Simulation summary

compound & space group & case & theory & driving force to decompose in water at pH 7 and 0.4 V [eV per atom] & share of its atoms other than O and H that dissolve or leave as gas at pH 7 and 0.4 V [%] & volume of the solids with oxygen that it turns into at pH 7 and 0.4 V, over its own \\
\hline
LiPd$_{2}$Ag$_{2}$ & P6$_{3}$/mmc, No. 194 & pH: 7 & a Pourbaix diagram (r2SCAN, with tabulated energies of ions and oxides) & 0.55 & 20 & 0.0 \\